DFT results

| Crystal | Symmetry | lab value | Method | Mean atomic volume [Å^3/atom] |
|---|---|---|---|---|
| KSb$_2$Se$_4$ | P-1 | - | r2SCAN+rVV10 | 29 |
| ordered In$_{0.5}$Ga$_{0.5}$Te | P6$_3$mc | - | r2SCAN | 34 |
| L21 Ru$_2$SnZr | - | - | r2SCAN | 17 |
| Mg$_9$Na$_7$Sr$_8$ | P-3m1 | - | r2SCAN | 36 |
| Rh$_2$Sb$_2$Sr | P4/nmm | - | r2SCAN | 22 |
| Zn2GaO2N | R3m | - | HSE06 | 12 |
| ZrI$_2$ (zirconium diiodide) | P6$_3$/mmc | ZrI2 (P21/m): volume = 31.61 Å³/atom (diffraction) | HSE06+D3 | 28 |
| CsHgS$_2$ScSe | Cmcm | - | HSEsol | 27 |